## rock-salt hafnium nitride
r2SCAN results
incompressibility: 292 GPa
experiment: bulk modulus = 306 GPa (rock salt, from single-crystal elastic constants)

## PbSiC₂ (P3m1)
PBEsol results
incompressibility: 145 GPa

## ordered Mg₀.₇₅Zn₀.₂₅O (Pm3̄m)
rigid-ion Morse (force field) results
incompressibility: 173 GPa

## AlAuTe₂ (P3m1)
SevenNet-0 (machine-learned potential) results
incompressibility: 44 GPa

## W₆Ti (Fmmm)
PET-OMAD-S (machine-learned potential) results
incompressibility: 257 GPa

## ZnCdSi₂O₆ (R3)
MACE-MPA-0 (machine-learned potential) results
incompressibility: 105 GPa

## Pt₆MgBaO₈ (Pm3̄)
MACE-MPA-0 (machine-learned potential) results
incompressibility: 179 GPa

## B1 lanthanum phosphide
PBEsol results
incompressibility: 78 GPa
experiment: bulk modulus = 67 GPa

## AlB2-type scandium diboride (P6/mmm)
PBEsol results
incompressibility: 201 GPa
experiment: bulk modulus = 196 GPa (powder, high-pressure X-ray diffraction)

## face-centered cubic platinum
LDA results
incompressibility: 310 GPa
experiment: bulk modulus = 278 GPa (compressibility)

## fcc Ir (Fm-3m)
PBE results
incompressibility: 349 GPa
experiment: bulk modulus = 370 GPa (polycrystal, 298 K)

## HfCsF₃ (Pm3̄m)
CHGNet 0.3.0 (machine-learned potential) results
incompressibility: 59 GPa

## α-tin
PBEsol results
incompressibility: 42 GPa
experiment: bulk modulus = 42.6 GPa (α (diamond cubic))

## fcc nickel
PBEsol results
incompressibility: 226 GPa
experiment: bulk modulus = 180 GPa (fcc)

## cubic magnesium germanide
SevenNet-0 (machine-learned potential) results
incompressibility: 48 GPa
experiment: bulk modulus = 54.6 GPa (single crystal, from measured single-crystal elastic constants)

## AlInO₃ (R32)
MACE-MPA-0 (machine-learned potential) results
incompressibility: 186 GPa

## Sr2RuSnO6 (P4/mmm)
SevenNet-0 (machine-learned potential) results
incompressibility: 143 GPa

## MgZnF4 (Cmmm)
SevenNet-l3i5 (machine-learned potential) results
incompressibility: 94 GPa

## rock-salt lanthanum monosulfide
PET-OMAD-S (machine-learned potential) results
incompressibility: 102 GPa
experiment: bulk modulus = 89 GPa (powder, synchrotron X-ray diffraction in a diamond anvil cell)

## Cs₂Ge₂Br₃I₃ (Pmmm)
PET-OMat-S (machine-learned potential) results
incompressibility: 20 GPa

## cubic tantalum carbide
PET-OMat-S (machine-learned potential) results
incompressibility: 323 GPa
experiment: bulk modulus = 330 GPa

## WSi₃O₈ (C2)
MACE-MPA-0 (machine-learned potential) results
incompressibility: 14 GPa

## Mg2GeSiO6 (R3)
PBE results
incompressibility: 175 GPa

## boron nitride (P6̄m2)
LDA results
incompressibility: 143 GPa
experiment: BN (zinc blende, F-43m): bulk modulus = 400 GPa (300 K, adiabatic, derived from elastic constants)

## Sc₆C₅N (C2/m)
PET-OMat-S (machine-learned potential) results
incompressibility: 171 GPa

## SrAlGeH (P3m1)
PET-OMat-S+D3(BJ) (machine-learned potential) results
incompressibility: 53 GPa

## Al2TaNbO8 (I-4m2)
MACE-MPA-0 (machine-learned potential) results
incompressibility: 227 GPa

## VNbTi₂N₄ (C2/m)
MACE-MPA-0 (machine-learned potential) results
incompressibility: 239 GPa

## SnC₃ (P4̄m2)
rev-vdW-DF2 results
incompressibility: 192 GPa

## SnCuAg₂ (Pm)
MACE-MPA-0 (machine-learned potential) results
incompressibility: 74 GPa

## ordered Pd₂In₀.₅Ga₀.₅ (P6̄m2)
MACE-MPA-0 (machine-learned potential) results
incompressibility: 133 GPa

## V₃Al₃As₈ (R3)
PET-OMat-S (machine-learned potential) results
incompressibility: 49 GPa